Rb<sub>2</sub>TeAt<sub>6</sub> in #87 by TM -> calculated maximum gap around the Fermi energy 1.179 eV, calculated ε(lowest unoccupied) − ε(highest occupied) 1.179 eV
tetragonal LaVO<sub>4</sub> in #141, Ir<sub>V</sub> defect, site fraction 1/6 by optB88-vdW -> calculated maximum gap around the Fermi energy 1.521 eV, calculated ε(lowest unoccupied) − ε(highest occupied) 0.463 eV; vs observed: undoped LaVO4 (monoclinic monazite, P21/c): band gap = 3.5 eV (powder)
Ag<sub>3</sub>PSe<sub>4</sub> in #31 by DD-PBE0 -> calculated maximum gap around the Fermi energy 1.203 eV, calculated ε(lowest unoccupied) − ε(highest occupied) 1.203 eV
Na<sub>2</sub>CS<sub>3</sub> in #15, Mg<sub>Na</sub> defect, site fraction 1/12 by HSE06 -> calculated maximum gap around the Fermi energy 2.105 eV, calculated ε(lowest unoccupied) − ε(highest occupied) 0.000 eV